At the r2SCAN meta-GGA level, VW2MnB4 [Pmm2, #25] shows a bulk modulus of 301 GPa.
According to r2SCAN meta-GGA, ZnTaO3 [P-1, #2] has a bulk modulus of 161 GPa.
At the r²SCAN+rVV10 level, MgZn3Sb3 [R-3, #148] shows a bulk modulus of 44 GPa.
At the r2SCAN meta-GGA level, YPd [Cmcm, #63] shows a bulk modulus of 89 GPa.
According to r2SCAN meta-GGA, HfP2O7 [P21/c] has a bulk modulus of 34 GPa.
At the r2SCAN meta-GGA level, Hg3BeSe4 [I-42m] shows a bulk modulus of 56 GPa.
At the r2SCAN meta-GGA level, K2In4O7 [P-31m, #162] shows a bulk modulus of 95 GPa.
According to r2SCAN meta-GGA, AgCu2AsTe4 [I-42m, #121] has a bulk modulus of 52 GPa.
At the r2SCAN meta-GGA level, ScZr3Sb2 [I4mm, #107] shows a bulk modulus of 98 GPa.
According to r²SCAN+rVV10, Ca4LaTe5 [R-3m, #166] has a bulk modulus of 45 GPa.
At the r²SCAN+D4 level, PrTh [R-3m, #166] shows a bulk modulus of 43 GPa.
According to r2SCAN meta-GGA, LiCaGaN2 [P21/c, #14] has a bulk modulus of 115 GPa.
According to r²SCAN+rVV10, Hg24Cd7TiSe32 [Cm, #8] has a bulk modulus of 50 GPa.
According to r²SCAN+U, CrThSbO6 [P-31c, #163] has a bulk modulus of 182 GPa.
At the r2SCAN meta-GGA level, La2Ir3Sn5 [Ibam] shows a bulk modulus of 115 GPa.
At the r²SCAN+rVV10 level, kesterite Cu2ZnSnSe4 [I-4, #82] shows a bulk modulus of 68 GPa.
According to r²SCAN+rVV10, Ti4CoPd [P4/mmm] has a bulk modulus of 150 GPa.
According to r2SCAN meta-GGA, Y3Al [Pm-3m, #221] has a bulk modulus of 48 GPa.
At the r²SCAN+rVV10 level, SrLa5Te8 [I-4, #82] shows a bulk modulus of 52 GPa.
According to r²SCAN+rVV10, Ag2HgGeTeSe3 [Cm, #8] has a bulk modulus of 38 GPa.
At the r²SCAN+rVV10 level, OF2 [Aea2] shows a bulk modulus of 9 GPa.
At the r²SCAN+D4 level, UBr3F [C2/m, #12] shows a bulk modulus of 12 GPa.
At the r2SCAN meta-GGA level, Mg2InTaO6 [R3, #146] shows a bulk modulus of 169 GPa.
According to r2SCAN meta-GGA, La2ZrO5 [Pnma, #62] has a bulk modulus of 120 GPa.
At the r2SCAN meta-GGA level, Sm2PtO4 [Cmce] shows a bulk modulus of 161 GPa.
At the r²SCAN+rVV10 level, wurtzite InN [P63mc] shows a bulk modulus of 144 GPa. In the lab, it shows a bulk modulus of 125.5 GPa (powder, x-ray diffraction in a diamond-anvil cell).
At the r²SCAN+U level, Ba5V5O14 [P-3m1, #164] shows a bulk modulus of 98 GPa.
At the r2SCAN meta-GGA level, Si2Se [Cmcm, #63] shows a bulk modulus of 29 GPa.
According to r2SCAN meta-GGA, Ta2Sn [I4/mmm, #139] has a bulk modulus of 178 GPa.
According to r2SCAN meta-GGA, SrMgPd [Pnma] has a bulk modulus of 45 GPa.
At the r²SCAN+rVV10 level, Sn3GeTe4 [R3m, #160] shows a bulk modulus of 37 GPa.
According to r²SCAN+rVV10, Cd(SeH)Br [P63mc, #186] has a bulk modulus of 24 GPa.